First-principles data

Formula	Symmetry	System	Method	Remark	Average volume per atom [Å³/atom]	experiment
Ba2Cu2Cd2S5	C2/m	+1% axial strain in the [001] direction	PBEsol	-	22.2	-
rock-salt BaO	Fm-3m	-	LDA	-	20.3	-
Sn5C	I-4m2	-	PBEsol	-	27.7	-
Pd4Pt	Fmmm	-	HSE06	-	14.9	-
Pb3SnSe4	P4/mmm	-	MS-B86bl	-	29.1	-
W8AlB3	P422	-	PBEsol	-	12.8	-
NiAs-type magnesium selenide	-	-	PET-OMAD-S (machine-learned potential)	-	20.3	-
Sr2Cu2NiO2Se2	I4/mmm	-	MACE-MPA-0 (machine-learned potential)	doubtful: it relaxed to a cell whose proportions differ from the given one's by over 8%	16.9	-
AlGa2P2Sb	Cm	-2% equibiaxial strain in (100)	r2SCAN	-	22.3	-
ordered In0.25Al0.75Sb	Pmm2	-	HSE06	-	30.6	-
Zr2Si	I4/mcm	-	MS0	-	19.4	volume = 19.39 Å³/atom (diffraction)
Ba3Ti2O7	Fmm2	-	PBEsol	-	14.0	-